DFT results

1. cubic SrTiO3 (Pm-3m), at 5 GPa: LDA calculated bandgap 1.89 eV; vs measured: SrTiO3 (Pm-3m) at ambient pressure: band gap 3.24 eV (powder, diffuse reflectance)
2. ordered Mg0.5Zn0.5O (#156): PBEsol B_0 131 GPa
3. Zn2Cd3MgO6 (#156), P3m1 order with 12% unlike pairs: PBE+D4 (remark: doubtful: it includes the strain energy of another functional's geometry) formation energy from the elements -1.42 eV/atom
4. xenotime YPO4 (#141): PBEsol (remark: without LO-TO splitting) highest optical phonon frequency at Γ 1037 cm⁻¹; vs measured: highest zone-centre phonon 1058 cm⁻¹ (Raman)
5. NbTi3C4 (#215), -1% uniaxial strain along [110]: SevenNet-l3i5 (machine-learned potential) energy difference ΔE with respect to the unstrained lattice 0.575 meV per atom, applied uniaxial stress (σ > 0 for tension) -1.366 GPa
6. Ni3CdCs4F12 (#166): WC highest spin moment of any atom 1.645 Bohr magnetons
7. ordered Zr0.5Ti0.5N (#123): PBEsol θ_D from the mean sound velocity 772.9 K
8. ordered In0.5Ga0.5AlO3 (#8), -3% biaxial strain in the (010) plane: HSE06@PBE calculated bandgap 4.63 eV